Computed values

1. FrCsPtH2 (P4/mmm), 2 + 2 superlattice: DFT-HSE06 crystal density 6.638 g/cm³, average nearest-neighbour interatomic distance 2.284 angstrom, a-axis length 4.527 angstrom, c-axis length 13.50 angstrom, average nearest-neighbor distance around Fr (CN = 5) 3.209 angstrom, average nearest-neighbor distance around Cs (CN = 5) 3.217 angstrom
2. tetragonal CrMoB (P4/mbm, #127), 1 + 1 superlattice: DFT-r2SCAN crystal density 8.196 g/cm³, average nearest-neighbour interatomic distance 2.138 angstrom, a-axis length 5.318 angstrom, c-axis length 4.550 angstrom, average nearest-neighbor distance around Mo (CN = 15) 2.669 angstrom, average nearest-neighbor distance around Cr (CN = 15) 2.615 angstrom
3. Fe4PtNi (P6/mmm): DFT-PBEsol crystal density 11.55 g/cm³, average nearest-neighbour interatomic distance 2.364 angstrom, a-axis length 4.010 angstrom, c-axis length 4.925 angstrom, average nearest-neighbor distance around Fe (CN = 11) 2.509 angstrom
4. tetragonal TiS₂ (I4̄2d, #122): DFT-r2SCAN crystal density 2.399 g/cm³, average nearest-neighbour interatomic distance 2.271 angstrom, a-axis length 5.551 angstrom, c-axis length 10.06 angstrom, average nearest-neighbor distance around Ti (CN = 4) 2.271 angstrom; vs lab value: TiS2 (hexagonal, P-3m1): density 3.22 g/cm³
5. tetragonal MgCdSe₂ (P4/mmm, #123): DFT-r2SCAN crystal density 5.582 g/cm³, average nearest-neighbour interatomic distance 2.797 angstrom, a-axis length 3.956 angstrom, c-axis length 5.601 angstrom, average nearest-neighbor distance around Se (CN = 6) 2.798 angstrom
6. monoclinic Y₁₀BC (P2/m, #10), 1 + 1 superlattice: DFT-r2SCAN crystal density 4.330 g/cm³, average nearest-neighbour interatomic distance 3.028 angstrom, a-axis length 6.437 angstrom, b-axis lattice constant 3.574 angstrom, c-axis length 15.38 angstrom, β angle of the conventional unit cell 98.73 °
7. TaTi (P-3m1), 2 + 2 superlattice: DFT-r2SCAN crystal density 10.62 g/cm³, average nearest-neighbour interatomic distance 2.882 angstrom, a-axis length 2.908 angstrom, c-axis length 9.778 angstrom, average nearest-neighbor distance around Ti (CN = 12) 2.912 angstrom, average nearest-neighbor distance around Ta (CN = 12) 2.961 angstrom
8. cubic PtGeSe (P2₁3, #198): DFT-HSE06 crystal density 10.50 g/cm³, average nearest-neighbour interatomic distance 2.465 angstrom, a-axis length 6.030 angstrom, average nearest-neighbor distance around Se (CN = 4) 2.526 angstrom; vs lab value: PtGeSe (Pca21): density 10.57 g/cm³ (X-ray density)
9. tetragonal TaAs (I4₁md, #109): DFT-r2SCAN crystal density 12.21 g/cm³, average nearest-neighbour interatomic distance 2.613 angstrom, a-axis length 3.443 angstrom, c-axis length 11.74 angstrom, average nearest-neighbor distance around As (CN = 6) 2.618 angstrom; vs lab value: a = 3.436, c = 11.644 Å
10. Hf4Cr2ZnCd (Pmmm), 1 + 1 superlattice: DFT-r2SCAN crystal density 11.46 g/cm³, average nearest-neighbour interatomic distance 2.799 angstrom, a-axis length 3.269 angstrom, b-axis lattice constant 6.547 angstrom, c-axis length 6.739 angstrom, average nearest-neighbor distance around Zn (CN = 14) 3.101 angstrom
11. orthorhombic Cd₂SiGeN₄ (P222₁, #17), 2 + 2 superlattice: DFT-HSE06 crystal density 6.399 g/cm³, average nearest-neighbour interatomic distance 1.906 angstrom, a-axis length 4.853 angstrom, b-axis lattice constant 8.422 angstrom, c-axis length 4.846 angstrom, average nearest-neighbor distance around Si (CN = 4) 1.752 angstrom
12. rhombohedral V₃Mo₃Sn₂ (R32, #155), 1 + 1 superlattice: DFT-r2SCAN crystal density 8.971 g/cm³, average nearest-neighbour interatomic distance 2.568 angstrom, a-axis length 7.096 angstrom, c-axis length 8.635 angstrom, average nearest-neighbor distance around Mo (CN = 14) 2.909 angstrom, average nearest-neighbor distance around V (CN = 14) 2.911 angstrom